DFT results

According to AM05, ordered Al0.25In0.75N (space group Amm2) has a calculated smallest direct gap of 0.535 eV. At the r2SCAN level, CTe2 (space group Pbcn) shows a calculated smallest direct gap of 1.219 eV. At the HSEsol level, Hg2Be2SeTe3 (space group P3m1) (ε_biax = +1.6% in the (10-10) plane) shows a calculated smallest direct gap of 0.170 eV. At the PBE0@PBE level, MgZn2InGaO6 (space group Pm) (+1.5% (001) biaxial strain, out-of-plane dimension fixed) shows a calculated smallest direct gap of 3.356 eV. According to HSE06, TaRu2In (space group Fm-3m) (+2.25% shear strain between [110] and [001]) (remark: doubtful) has a calculated smallest direct gap of 0.319 eV. At the DD-r2SCANH level, C3Cl3N3 (space group C2/c) shows a calculated smallest direct gap of 7.533 eV. At the evGW0@r2SCAN level, Pb2HfZrO6 (space group P4/mmm) (fixed Pb2HfTiO6 cell) shows a calculated smallest direct gap of 2.707 eV. At the GW (G0W0 from PBEsol) level, body-centered cubic argon shows a calculated smallest direct gap of 13.41 eV. Experimentally, Ar (Fm-3m) has a band gap of 14.16 eV (limit of the j=3/2 exciton series). At the r2SCAN level, KAg3CdC6N6 (space group P312) (remark: doubtful: it relaxed to a cell whose proportions differ from the given one's by over 8%) shows a calculated smallest direct gap of 2.674 eV. At the WC level, Cd3HgS4 (space group Pmm2) shows a calculated smallest direct gap of 0.503 eV. According to HSE06, wurtzite cadmium monosulfide (initially wurtzite) has a calculated smallest direct gap of 2.285 eV. In the lab, it shows a band gap of 2.42 eV (wurtzite, at Γ). At the HSEsol level, K2NaGeOF5 (space group I4mm) (ε_biax = +2.25% in the (110) plane) shows a calculated smallest direct gap of 5.197 eV. At the r2SCAN+D3(BJ) level, C7H5Bi (space group Pc) shows a calculated smallest direct gap of 1.502 eV. At the HSE06 level, Ag2ZnSiS4 (space group I-4) shows a calculated smallest direct gap of 2.891 eV. In experiments on Ag2ZnSiS4 (Pc), the optical gap is 3.28 eV. According to HSE06, Zn2Hg2SeTe3 (space group P3m1) (on the lattice of Cd2Hg2SeTe3) has a calculated smallest direct gap of 0.247 eV. At the sX-LDA level, ordered PtS1.6Se0.4 (space group P-3m1) (uniaxial [1-100] strain of +3%) shows a calculated smallest direct gap of 0.825 eV. According to QSGW, Cl (elemental chlorine) (space group Cmce) (uniaxial [100] strain of +2.25%) has a calculated smallest direct gap of 7.520 eV. At the HSE06 level, Hg2Cd3Se4Te (space group Imm2) shows a calculated smallest direct gap of 0.555 eV. According to HSE06+D3(BJ), SbO2IF8 (space group P21/c) (at 4 GPa) has a calculated smallest direct gap of 4.963 eV. According to HSE06+D3(BJ), GaAs5Se6Te3 (space group P3m1) (ε_biax = +1.5% in the (0001) plane) has a calculated smallest direct gap of 0.757 eV. According to HSE06, Na2BeGeP2 (space group P3m1) has a calculated smallest direct gap of 2.398 eV. According to r2SCAN+D4, C6H5ClN2 (space group P-1) has a calculated smallest direct gap of 2.643 eV. According to HSE06+D3(BJ), C8H7SbTe2 (space group P21) has a calculated smallest direct gap of 1.108 eV. At the LDA level, In2CN2O2 (space group P63/mmc) shows a calculated smallest direct gap of 2.006 eV. At the r2SCAN+rVV10 level, SnGeSi2O8 (space group P3) shows a calculated smallest direct gap of 4.127 eV. At the GW (G0W0 from PBEsol) level, AuVF6 (space group R-3) shows a calculated smallest direct gap of 2.578 eV. At the evGW0@r2SCAN level, chalcopyrite-type zinc silicon diphosphide (-2.4% (110) biaxial strain, out-of-plane dimension fixed) shows a calculated smallest direct gap of 1.801 eV. Experimentally, unstrained ZnSiP2 (chalcopyrite, I-42d) has a smallest direct gap of 2.96 eV (298 K, at Gamma). At the HSE06 level, Pb6S2SeTe3 (space group C2/m) (ε_biax = -0.75% in the (001) plane) shows a calculated smallest direct gap of 1.040 eV and a median energy of the optical transitions of 2.786 eV. According to HSE06, Zn4AlGaO7 (space group P63/mmc) has a calculated smallest direct gap of 3.042 eV. At the DSH level, CaSbO3 (space group C2/m) shows a calculated smallest direct gap of 3.479 eV. At the HSE06 level, B3 beryllium telluride (uniaxial [110] strain of +2.4%) shows a calculated smallest direct gap of 4.275 eV, a hole mass (harmonic mean over directions) of 0.281 m_e, an energy relative to the unstrained cell of 4.190 meV/atom and a uniaxial stress, positive in tension of 2.469 GPa. When unstrained BeTe (zinc blende, F-43m) is measured, the smallest direct gap is 4.1 eV (300 K, optical reflection). At the DD-PBE0 level, zircon-type lutetium vanadate (uniaxial [110] strain of +1%, laterally clamped) shows a calculated smallest direct gap of 4.946 eV. As measured, unstrained LuVO4 (I41/amd) has a band gap of 3.87 eV (luminescence excitation spectra).